Computed values

Q: What does PET-OMat-S (machine-learned potential) give for intermetallic Sc3Ni2Zn (P4/mmm, #123) (+2.4% biaxial strain in the (100) plane, other dimensions held)?
A: The minimum optical phonon frequency ω_min at the Γ point (imaginary modes negative) is 83.19 cm-1.

Q: What does TPSSh give for RbGaGeCl6 (P312, #149)?
A: The calculated bandgap energy is 3.72 eV.

Task: estimate the rigid-ion Morse (force field) result for the magnesium zinc tin oxide MgZnSnO4 (Imma, #74) (remark: without LO-TO splitting).
Answer: highest-frequency Γ mode without LO–TO splitting 775 cm-1

Experiment gives TiS (R-3m) a volume of 14.86 Å³/atom (diffraction).
Q: What does CHGNet 0.3.0 (machine-learned potential) give for the titanium sulfide TiS (P-6m2, #187)?
A: The mean atomic volume is 14.9 A^3/atom.